DFT results

Compound & Space group & Case & experiment & Functional & Remark & Result \\
\hline
AlRh$_{2}$Li & Fm$\bar{3}$m & on the lattice of MnRh2Al & - & OFR2 & - & density of states within about 0.2 eV of the Fermi energy 0.713 states/eV per atom; mean Fermi velocity ⟨v$_{F}$⟩ 5.370 10⁵ m/s \\
Ir$_{2}$Si & Fm$\bar{3}$m & - & - & r2SCAN meta-GGA & - & density of states within about 0.2 eV of the Fermi energy 0.787 states/eV per atom; mean Fermi velocity ⟨v$_{F}$⟩ 6.747 10⁵ m/s; isotropic shear modulus μ (Hill approximation) 72.88 GPa; E$_{Hill}$ 201.0 GPa; second-order elastic constant C$_{11}$ 484.6 GPa; second-order elastic constant C$_{12}$ 172.7 GPa \\
fcc Ir & - & -0.75% uniaxial strain along [111] & Ir (Fm-3m): product of resistivity and mean free path 3.8 10⁻¹⁶ Ω m² (film, 295 K, by Fuchs' model, Fuchs-Sondheimer fit of resistivity against thickness) & r²SCAN+D3(BJ) & - & density of states within about 0.2 eV of the Fermi energy 0.869 states/eV per atom; mean Fermi velocity ⟨v$_{F}$⟩ 8.242 10⁵ m/s; direction-averaged ω$_{p}$ 10.92 eV; bare in-plane plasma frequency ω$_{p}$,ab 10.92 eV; c-axis Drude plasma frequency 10.92 eV; direction-averaged resistivity scaling figure of merit (ρ$_{0λ}$) 3.705 10⁻¹⁶ Ω m² \\
Nb5Mn & Cmmm & - & - & DFT (PBEsol) & - & density of states within about 0.2 eV of the Fermi energy 0.954 states/eV per atom \\
Ti3FeAl4 & P4/mmm & - & - & MS-B86bl & - & density of states within about 0.2 eV of the Fermi energy 0.792 states/eV per atom \\
Ca2ZnSnN & P4/mmm & - & - & r²SCAN+D3(BJ) & - & density of states within about 0.2 eV of the Fermi energy 0.322 states/eV per atom \\
Al$_{2}$Ga$_{3}$N$_{4}$Sb & Cm & - & - & DFT-LDA & - & density of states within about 0.2 eV of the Fermi energy 0.159 states/eV per atom \\
RbF$_{2}$ & I4/mmm & +3% uniaxial strain along [100], other dimensions held & - & r2SCAN meta-GGA & - & density of states within about 0.2 eV of the Fermi energy 1.420 states/eV per atom; mean Fermi velocity ⟨v$_{F}$⟩ 1.168 10⁵ m/s; energy relative to the unstrained structure 2.066 meV/atom; uniaxial stress (+ tensile, − compressive) 1.120 GPa \\
Al$_{6}$PdCa & P4/mmm & -2.4% biaxial strain in the (001) plane, other dimensions held & - & LAK & - & density of states within about 0.2 eV of the Fermi energy 0.259 states/eV per atom \\
GaCu$_{2}$ & P$\bar{3}$m1 & - & - & DFT (PBEsol) & - & density of states within about 0.2 eV of the Fermi energy 0.221 states/eV per atom \\
TiMo$_{2}$Si$_{3}$ & Amm2 & +1.5% uniaxial strain along [010], other dimensions held & - & MS-PBEl & - & density of states within about 0.2 eV of the Fermi energy 0.149 states/eV per atom; energy relative to the unstrained structure 3.344 meV/atom; uniaxial stress (+ tensile, − compressive) 5.299 GPa \\
RhTa$_{2}$ & I4/mcm & on the lattice of Ta2Co & - & DFT-LDA & - & density of states within about 0.2 eV of the Fermi energy 0.589 states/eV per atom \\
beta-MoB & Cmcm & +3.6% biaxial strain in the (100) plane, other dimensions held & - & DFT (PBEsol) & - & density of states within about 0.2 eV of the Fermi energy 0.497 states/eV per atom; mean Fermi velocity ⟨v$_{F}$⟩ 5.495 10⁵ m/s; energy relative to the unstrained structure 58.31 meV/atom; average in-plane stress (σ$_{xx}$ + σ$_{yy}$)/2 (tensile > 0) 23.41 GPa \\
Lu2Mn3NiSi4 & C222 & - & - & DFT (PBEsol) & - & density of states within about 0.2 eV of the Fermi energy 0.580 states/eV per atom; spin polarization ratio near the Fermi energy -13.79 %; maximum local spin moment 1.774 μ_B \\
Ru$_{6}$NbTi & P4/mmm & - & - & DFT-LDA & - & density of states within about 0.2 eV of the Fermi energy 1.208 states/eV per atom \\
W$_{2}$B & I4/mcm & +4.5% uniaxial strain along [100], other dimensions held & - & r²SCAN+SOC & - & density of states within about 0.2 eV of the Fermi energy 0.521 states/eV per atom; energy relative to the unstrained structure 39.99 meV/atom; uniaxial stress (+ tensile, − compressive) 22.04 GPa \\
GaSrCaSi & Amm2 & - & - & HSE03 & - & density of states within about 0.2 eV of the Fermi energy 0.283 states/eV per atom \\
ZrAl3-type InPd$_{3}$ & - & - & - & optB88-vdW & doubtful: the average over energy may be far from the value at the Fermi level itself, and can even change the other way & density of states within about 0.2 eV of the Fermi energy 0.403 states/eV per atom \\
HfAlSi & P3212 & - & - & r2SCAN meta-GGA & - & density of states within about 0.2 eV of the Fermi energy 0.682 states/eV per atom \\
Ta2Se & P4/nmm & +2.4% uniaxial strain along [100], other dimensions held & - & r²SCAN+D3(BJ) & - & density of states within about 0.2 eV of the Fermi energy 0.561 states/eV per atom; energy relative to the unstrained structure 8.310 meV/atom; uniaxial stress (+ tensile, − compressive) 5.833 GPa \\
Z-phase CrTaN & - & +1.5% biaxial strain in the (001) plane & - & AM05 & - & density of states within about 0.2 eV of the Fermi energy 0.386 states/eV per atom; energy relative to the unstrained structure 11.52 meV/atom; average in-plane stress (σ$_{xx}$ + σ$_{yy}$)/2 (tensile > 0) 11.00 GPa \\
gamma-Rh$_{2}$SrAs$_{2}$ & - & - & - & HSE06 hybrid DFT & - & density of states within about 0.2 eV of the Fermi energy 0.358 states/eV per atom \\
Fe6SnGe & P4/mmm & on the lattice of Fe6GaGe & - & r2SCAN meta-GGA & - & density of states within about 0.2 eV of the Fermi energy 0.453 states/eV per atom; spin polarization ratio near the Fermi energy -3.10 %; maximum local spin moment 2.647 μ_B \\
AlInZr$_{6}$ & Pm$\bar{3}$ & - & - & DFT (PBEsol) & - & density of states within about 0.2 eV of the Fermi energy 1.187 states/eV per atom; isotropic shear modulus μ (Hill approximation) 51.79 GPa; E$_{Hill}$ 133.5 GPa; second-order elastic constant C$_{11}$ 196.2 GPa; second-order elastic constant C$_{12}$ 60.11 GPa; second-order elastic constant C$_{44}$ 43.11 GPa \\
AgPd$_{2}$Mg & Fm$\bar{3}$m & - & - & HSE06 hybrid DFT & - & density of states within about 0.2 eV of the Fermi energy 0.145 states/eV per atom \\
Ni$_{3}$Ir & Pm$\bar{3}$m & - & - & BLYP & - & density of states within about 0.2 eV of the Fermi energy 1.752 states/eV per atom \\
BaLaZn4 & P6/mmm & - & - & AM05 & - & density of states within about 0.2 eV of the Fermi energy 0.804 states/eV per atom \\
In3Ga2Bi2 & C2/m & - & - & r2SCAN meta-GGA & doubtful: it relaxed to a cell whose proportions differ from the given one's by over 8% & density of states within about 0.2 eV of the Fermi energy 0.404 states/eV per atom \\
cubic perovskite SrFeO3 & Pm-3m & - & ordered moment 2.7 μB (cubic perovskite, for Fe, spiral order, near-stoichiometric oxygen) & TM & - & density of states within about 0.2 eV of the Fermi energy 0.223 states/eV per atom; spin polarization ratio near the Fermi energy -27.93 %; maximum local spin moment 2.889 μ_B \\
NiCoLaAs$_{2}$ & I$\bar{4}$m2 & - & - & rMS-RPBEl & doubtful: it relaxed to a cell whose proportions differ from the given one's by over 8% & density of states within about 0.2 eV of the Fermi energy 0.497 states/eV per atom; spin polarization ratio near the Fermi energy -8.87 %; maximum local spin moment 1.275 μ_B \\
Y$_{3}$SbTe$_{2}$ & P$\bar{3}$m1 & on the lattice of In3SbTe2 & - & DFT (PBEsol) & - & density of states within about 0.2 eV of the Fermi energy 0.485 states/eV per atom; direction-averaged ω$_{p}$ 4.866 eV; bare in-plane plasma frequency ω$_{p}$,ab 4.920 eV; c-axis Drude plasma frequency 4.756 eV; direction-averaged resistivity scaling figure of merit (ρ$_{0λ}$) 15.51 10⁻¹⁶ Ω m²; product of resistivity and electron mean free path in the ab plane 15.17 10⁻¹⁶ Ω m² \\
MgCa$_{3}$O & Pm$\bar{3}$m & - & - & HISS & - & density of states within about 0.2 eV of the Fermi energy 0.358 states/eV per atom \\